First-principles data

Task: estimate the G0W0 from r2SCAN result for aluminum arsenite (AlAsO₃) [#148].
Answer: calculated band gap by G0W0 6.46 eV

Q: What does G0W0 from r2SCAN give for TiSn₂O₆ [#136]?
A: The calculated band gap by G0W0 is 3.94 eV.

Q: What does G0W0 from r2SCAN give for TlScF6 [R-3]?
A: The calculated band gap by G0W0 is 7.59 eV.

Q: What does G0W0 from r2SCAN give for AlGeSe [#166]?
A: The calculated band gap by G0W0 is 1.69 eV.

Task: estimate the G0W0 from r2SCAN result for lithium orthotantalate (Li₃TaO₄) [#13].
Answer: calculated band gap by G0W0 7.20 eV
As measured, Li3TaO4 (alloy, Fm-3m) has a band gap of 4.65 eV.

Q: What does G0W0 from r2SCAN give for BeTe [F-43m]?
A: The calculated band gap by G0W0 is 3.24 eV.
Measurements on it find a band gap of 2.8 eV.

Task: estimate the G0W0 from r2SCAN result for zirconium silicate (ZrSiO₄) [#141].
Answer: calculated band gap by G0W0 7.30 eV
As measured, it has a band gap of 6.5 eV (body-centred tetragonal, approximate experimental value).

Q: What does G0W0 from r2SCAN give for KGaSb₄ [#62]?
A: The calculated band gap by G0W0 is 0.91 eV.

Task: estimate the G0W0 from r2SCAN result for Mg₂CdS₃ [#36].
Answer: calculated band gap by G0W0 4.46 eV

Task: estimate the G0W0 from r2SCAN result for Ca₃SnSe₄ [#166].
Answer: calculated band gap by G0W0 2.49 eV

Task: estimate the G0W0 from r2SCAN result for Cs₂(SH)I [#11].
Answer: calculated band gap by G0W0 5.97 eV

Q: What does G0W0 from r2SCAN give for Rb₂LiYF₆ [#225]?
A: The calculated band gap by G0W0 is 11.57 eV.

Q: What does G0W0 from r2SCAN give for Zn₄BeS₅ [#82] (against: water)?
A: The calculated band gap by G0W0 is 4.28 eV.

Task: estimate the G0W0 from r2SCAN result for CdZn3S4 [I-42m] (against: water).
Answer: calculated band gap by G0W0 3.30 eV
Measurements on Cd0.25Zn0.75S (alloy, P63mc) find a band gap of 3.2 eV (film, optical absorption).

Task: estimate the G0W0 from r2SCAN result for alpha-zirconium tungstate.
Answer: calculated band gap by G0W0 6.01 eV
In the lab, it shows a band gap of 4.0 eV (powder).

Q: What does G0W0 from r2SCAN give for Bi₂SeS₂ [#62]?
A: The calculated band gap by G0W0 is 1.82 eV.

Q: What does G0W0 from r2SCAN give for α-SrSiO3 [C2/c]?
A: The calculated band gap by G0W0 is 7.88 eV.

Task: estimate the G0W0 from r2SCAN result for Na₂MgSiO₄ [#7].
Answer: calculated band gap by G0W0 7.40 eV

Q: What does G0W0 from r2SCAN give for TlLaTe₄ [#125]?
A: The calculated band gap by G0W0 is 0.87 eV.

Task: estimate the G0W0 from r2SCAN result for tin thiohypodiphosphate (Sn₂P₂S₆) [#148].
Answer: calculated band gap by G0W0 2.39 eV

Task: estimate the G0W0 from r2SCAN result for ZnAlBS₄ [#82].
Answer: calculated band gap by G0W0 4.64 eV

Q: What does G0W0 from r2SCAN give for β-LiAsSe₂?
A: The calculated band gap by G0W0 is 0.96 eV.
Measurements on it find a band gap of 1.06 eV (powder).

Q: What does G0W0 from r2SCAN give for gallium germanium telluride (GaGeTe) [#166]?
A: The calculated band gap by G0W0 is 1.11 eV.

Task: estimate the G0W0 from r2SCAN result for Ba₂MgB₆O₁₂ [#148].
Answer: calculated band gap by G0W0 8.67 eV
Measurements on Ba2MgB6O12 (R-3) find an optical gap of 6.97 eV (single crystal, UV transmission cut-off).